Computed values

DFT-LDA run on ScPt₅In₂ in I4/mmm finished: average DOS within approximately ±0.2 eV of the Fermi level = 0.284 states/eV per atom
PET-OMat-S (machine-learned potential) run on CoAu7 in I4/mmm (remark: not the ground state) finished: Voigt–Reuss–Hill shear modulus = 16.17 GPa, E_VRH = 46.64 GPa, elastic constant C11 = 146.3 GPa, elastic constant C12 = 128.2 GPa, elastic constant C13 = 128.0 GPa, elastic constant C33 = 144.6 GPa
MS1 run on UPt₄Cu in F4̄3m (remark: doubtful: the cells may be in different spin or electronic states, so their differences needn't come from the stated change) finished: E_form = -0.46 eV atom⁻¹
WC run on gamma-nickel orthosilicate, -1.5% [111] uniaxial strain, lateral dimensions fixed finished: total magnetic moment per atom = 0.57 μB/atom
vdW-DF-cx run on CuPd₄In in Cmmm (remark: doubtful: it includes the strain energy of another functional's geometry) finished: E_form = -0.27 eV atom⁻¹
PET-OMat-S (machine-learned potential) run on Cd₄CuO₅ in R3m, at 8 GPa finished: volume = 14.8 A^3/atom
DFT (r2SCAN) run on Ca₂CrNbO₆ in C2/m finished: E_form = -3.09 eV atom⁻¹
M06-SX run on PbCd3S3Se in R3m finished: calculated E_gap = 1.90 eV
MS1 run on lanthanum tantalate (LaTaO₄) in Pbca, (001) plane strained biaxially by -1.2% finished: calculated E_gap = 2.99 eV
HSE12 run on Bi3As5Te6 in Pm, +1% biaxial strain in the (001) plane finished: calculated E_gap = 0.00 eV
DFT (PBEsol) run on Be₆CdHgSe₈ in F4̄3m finished: lowest optical-branch frequency at the BZ center (negative for an imaginary mode) = 46.39 cm⁻¹, mean electronic dielectric constant ε∞ = 7.058, energy at which optical absorption first reaches 10 per micrometre = 2.893 eV, reflectivity at 589 nm = 25.75 %, n(589 nm) = 3.052, optical extinction coefficient at a wavelength of 589 nm = 0.155
DFT (r2SCAN) run on AgPSe in Pnma, (001) plane strained biaxially by -0.8% finished: unit cell dimension a = 12.31 Å, cell parameter along the b axis = 3.622 Å, lattice parameter c = 6.065 Å, density = 5.347 g cm⁻³, mean nearest-neighbor separation = 2.289 Å, shortest P–X distance (X in the first shell) = 2.234 Å
DFT (r2SCAN) run on NbCo₂Pb in Fm3̄m finished: volume = 15.3 A^3/atom
DFT (r2SCAN) run on Ag₂AlGaSSe₃ in P1 finished: E_form = -0.67 eV atom⁻¹
DFT-LDA run on chlorine (Cl) in Cmce, +0.75% axial strain in the [100] direction finished: electron effective mass m* = 1.88 mₑ
hybrid DFT (HSE06) run on LiLa₂O₃H in Immm, shear strain of +3% between the [100] and [010] directions finished: mean nearest-neighbor separation = 2.112 Å, shortest H–X distance (X in the first shell) = 1.778 Å, first-shell H bond distance (max.) = 1.778 Å
hybrid DFT (HSE06) run on ZnMn₂TiO₆ in R3, (0001) plane strained biaxially by -0.75% finished: volume = 10.2 A^3/atom
CAM-B3LYP run on BaLaFeSnO₆ in Pc (remark: not the ground state) finished: volume = 13.2 A^3/atom
SevenNet-0+D3(BJ) (machine-learned potential) run on HfTiN2O in I4mm finished: lowest optical-branch frequency at the BZ center (negative for an imaginary mode) = 106.8 cm⁻¹
DFT (r2SCAN) run on Mg₆S₅Se in C2/m finished: volume = 18.0 A^3/atom
DFT (PBEsol) run on Ca₂GeP₂ in Cmc2₁ finished: E_form = -0.84 eV atom⁻¹
BLYP run on MgRh₄In₃ in Cmmm finished: average DOS within approximately ±0.2 eV of the Fermi level = 0.202 states/eV per atom
r2SCAN+D3(BJ) run on La₂Y₂O₄I₃Br in I4mm finished: electron effective mass m* = 0.84 mₑ
DFT (PBEsol) run on Sr₂Au₃AlGa₄ in P4̄m2 finished: E_form = -0.58 eV atom⁻¹
DFT (PBEsol) run on Ag3HfF7 in R3m finished: electron effective mass m* = 0.59 mₑ
DFT (PBEsol) run on La6FeBi2 in P-62m finished: total magnetic moment per atom = 0.06 μB/atom
AM05 run on ordered FeAl₁.₅Ga₀.₅ in C2, at the lattice parameters of Ru₂Al₃Ga (remark: doubtful: the gap is so narrow that the bands may be crossed or inverted) finished: calculated Eg^dir = 0.560 eV
DFT-LDA run on GaBAs₂ in Cm, at the lattice parameters of AlBAs₂ finished: calculated E_gap = 0.22 eV
DFT (r2SCAN) run on Al4Co5 in I4/mmm, on the lattice of Fe4Co5 finished: incompressibility = 196 GPa
DD-r2SCANH run on Ba₂BiNbO₆ in C2/m finished: calculated E_gap = 3.41 eV [experimental value: Ba2BiNbO6 (double perovskite, R-3): band gap 2.8 eV (film, 300 K, UV-vis-NIR absorption)]
r2SCAN+rVV10 run on Ge₃Bi₂Se₆ in R3m, at 0.5 GPa finished: average DOS within approximately ±0.4 eV of the Fermi level = 0.173 states/eV per atom
HISS run on AgAl₄ in R3̄m, -2.4% axial strain in the [11̄00] direction finished: volume = 16.2 A^3/atom